Simulation summary

Task: estimate the DFT (PBE) result for the (0 1 0) facet of GeSi₂N₄ (space group P2₁/m, #11) (7.5 Å film).
Answer: ionization energy 5.8 eV

Task: estimate the DFT (PBE) result for the (111) surface of Cu2O (space group Pn-3m) (7.5 Å film).
Answer: ionization energy 4.9 eV
Measurements on it find an ionisation energy of 5.78 eV ((111) face, 90 K, 6 eV laser photoemission).